1. MgCu2SiS2Se2 (C2): PET-MAD-S 1.6 (machine-learned potential) volume 20.2 Å³ per atom
2. MoSn2S3Se3 (R3): r2SCAN+rVV10 volume 23.7 Å³ per atom
3. Ag2MgSiTe4 (I-42m), -1% strain applied along the [110] axis: hybrid DFT (HSE06) volume 31.2 Å³ per atom
4. La2GaTe (R-3m): DFT-PBEsol volume 31.3 Å³ per atom
5. IrCs2F6 (Fm-3m), +1% (111) biaxial strain: DFT (r2SCAN) volume 20.5 Å³ per atom [experimental value: unstrained IrCs2F6 (P-3m1): volume = 18.78 Å³/atom (296 K, diffraction)]
6. GeBiTe3 (P-31m): r2SCAN+D3(BJ) volume 34.1 Å³ per atom
7. CaSeF6 (C2/m): PET-MAD-S 1.6 (machine-learned potential) volume 16.6 Å³ per atom
8. W2Sn3S6Se4 (P3m1): rev-vdW-DF2 volume 22.1 Å³ per atom